DFT results

Calculations on NaSi [C2/c] with r2SCAN meta-GGA yield a modulus of elasticity in shear of 11.2 GPa, an elastic modulus of 28.3 GPa, a Poisson's ratio ν of 0.27, a ρ of 1.79 g/cm³, a bulk modulus (K) of 17.8 GPa and an elastic anisotropy index Aᵁ of 2.1. Experimentally, it has a bulk modulus of 24 GPa (powder, Murnaghan equation of state).